Simulation summary

| crystal | symmetry | case | method | remark | result | observed |
|---|---|---|---|---|---|---|
| CaRuO₃ | I4/mcm | - | DFT-PBE | - | formation enthalpy -1.79 eV/atom | - |
| antiferrodistortive SrTiO₃ | - | - | GW (G0W0 from PBE) | - | calculated energy gap 3.47 eV | band gap 3.26 eV (perovskite, single crystal, 3 K, optical absorption) |
| Au₂Cu₂In | P3m1 | - | DFT-PBEsol | - | calculated energy gap 0.00 eV | - |
| NaLiNb₂O₆ | R3 | +2% uniaxial deformation along [0001] | HSE06@PBE | - | calculated energy gap 5.09 eV | - |
| hcp Mg | P63/mmc | +2.25% uniaxial strain along [11-20] | EAM (force field) | - | lowest zone-centre optic mode frequency (negative when imaginary) 125.7 1/cm | - |
| ordered Cs₀.₅K₀.₅F | R-3m | constrained to the CsAgF₂ lattice | revPBE | - | m_e* 0.46 m₀ | - |
| GeS | - | 2D sheet, +2.4% in-plane uniaxial strain perpendicular to the shortest lattice vector | DFT-PBE | - | EA 3.31 eV | - |
| ordered In₀.₂₅Ga₀.₇₅N | P3m1 | -2.4% uniaxial deformation along [0001] | GFN1-xTB (tight binding) | - | average volume per atom 13.7 Å^3/atom | - |
| wurtzite MgO | - | shear strain of +3.38% between the [1-100] and [11-20] directions | DFT-PBEsol | - | static relative permittivity 6.1 | unstrained MgO (periclase, Fm-3m): static permittivity 9.65 (at 1 MHz) |
| TiTaNbC₃ | I4mm | biaxially strained by +1.6% in the (001) plane, cell otherwise fixed | MS2 | - | electronic density of states near the Fermi level (within about 0.2 eV) 0.332 states/eV per atom | - |
| PbSi₄C₅ | I-4 | - | GFN1-xTB (tight binding) | - | m_e* 0.41 m₀ | - |
| ScFeRh | Imma | biaxially strained by +3% in the (001) plane, cell otherwise fixed | DFT-PBE | - | total magnetic moment per atom 0.77 μB per atom | - |
| γ-CuTi-type ZrAg | - | -1.5% (100) biaxial strain | DFT-PBEsol | - | electronic density of states near the Fermi level (within about 0.2 eV) 0.565 states/eV per atom; average v_F 4.872 10⁵ m/s; energy relative to the unstrained structure 3.929 meV/atom; average in-plane stress (tensile positive) -2.170 GPa | - |
| ordered Hg₀.₅Zn₀.₅Se | P3m1 | - | DFT-PBE | - | formation enthalpy -0.44 eV/atom | - |
| MnVP₂ | P-3m1 | - | DFT-PBEsol | - | formation enthalpy -0.75 eV/atom | - |
| NbW₂Ge₆ | C222 | - | PET-MAD-S 1.6 (machine-learned potential) | - | lowest zone-centre optic mode frequency (negative when imaginary) 111.3 1/cm | - |
| W₂MoO₉ | Cmmm | - | PET-OMAD-S (machine-learned potential) | - | average volume per atom 15.0 Å^3/atom | - |
| NbWS₃Te | Pm | biaxially strained by +1% in the (001) plane, cell otherwise fixed | PBE+D3(BJ) | doubtful | electronic density of states near the Fermi level (within about 0.4 eV) 0.479 states/eV per atom | - |
| ordered Na₀.₂₅Cs₀.₇₅H | Pmmm | - | DFT (LDA) | - | calculated energy gap 1.11 eV | - |
| Cs₄ZnCl₆ | Im-3m | - | WC | - | m_e* 0.52 m₀ | - |
| Au₂P | Fd-3m | - | revTPSS | - | average volume per atom 18.5 Å^3/atom | - |
| TiVO₄ | P-42₁m | under uniaxial strain of +2% in the [110] direction, other dimensions fixed | PET-OMat-S (machine-learned potential) | - | energy relative to the unstrained structure 5.514 meV/atom; tension-positive uniaxial stress 8.173 GPa | - |
| CsKFe₄As₄ | Cmmm | under uniaxial strain of -2.25% in the [100] direction, other dimensions fixed | DFT-PBEsol | - | total magnetic moment per atom 0.31 μB per atom | - |
| ordered Si₃.₅Ge₀.₅C₃ | Cm | - | DFT-PBEsol | - | formation enthalpy 0.45 eV/atom | - |